Crystal & Symmetry & System & Functional & Remark & Result & experiment \\
\hline
GeWSe4 & No. 10 & on the lattice of SnWSe4 & rev-vdW-DF2 & - & nearest-neighbor distance averaged over all atoms 2.569 Å; ⟨dNN⟩ (Ge site, 6-fold coordination) 2.725 Å & - \\
Na2SnCl6 & No. 128 & - & PBE & - & calculated E_gap 2.67 eV & - \\
AlBN2 & No. 115 & -1% biaxial strain in the (100) plane & PET-OMAD-S+D3(BJ) (machine-learned potential) & - & V/N 7.8 Å3/atom & - \\
CuCoNi2 & P-6m2 & - & PET-OMat-S (machine-learned potential) & - & C44 59.79 GPa; ν_VRH 0.314; aggregate compressional wave velocity VP 5.608 km s⁻¹; transverse acoustic velocity vT in polycrystalline form 2.919 km s⁻¹; Debye temperature from elastic constants 436.7 K & - \\
MgZn3O4 & No. 8 & - & r²SCAN & - & V/N 11.9 Å3/atom & - \\
A15 Ta3Au & - & - & LDA & - & V/N 16.9 Å3/atom & volume 17.78 Å³/atom (diffraction) \\
Cu4Ag2GaSn & Amm2 & -2% biaxial strain in the (010) plane & r²SCAN & - & lattice constant a 4.198 Å; b-axis lattice constant 6.436 Å; c 8.700 Å; ρ_calc 9.302 g/cm^3; nearest-neighbor distance averaged over all atoms 2.591 Å; shortest Ag–neighbor distance in the first coordination shell 2.593 Å & - \\
Ru2Co3Cu5 & P-6m2 & - & PET-OMat-S (machine-learned potential) & - & bulk elastic modulus 164 GPa & - \\
HfSeTe & - & freestanding sheet & PBEsol & - & nearest-neighbor distance averaged over all atoms 2.713 Å; thickness t measured between outermost atomic centres 3.619 Å; lattice constant a 3.798 Å; b-axis lattice constant 6.582 Å; ⟨dNN⟩ (Hf site, 8-fold coordination) 2.994 Å & - \\
HfZr2TiO8 & No. 3 & at 1.5 GPa & PBEsol & - & lattice constant a 5.551 Å; b-axis lattice constant 5.560 Å; c 5.851 Å; ρ_calc 5.595 g/cm^3; nearest-neighbor distance averaged over all atoms 1.997 Å; shortest O–neighbor distance in the first coordination shell 1.947 Å & - \\
KLaSn2O6 & No. 38 & -1% biaxial strain in the (010) plane & PET-OMat-S (machine-learned potential) & - & ΔE vs. the undeformed cell 2.504 meV/atom; direction-averaged in-plane stress σip (positive for tension) -2.921 GPa & - \\
low cristobalite (SiO2) & - & - & RPBE & doubtful: it includes the strain energy of another functional's geometry & relative energy (anatase structure taken as zero) -320.5 meV/atom & - \\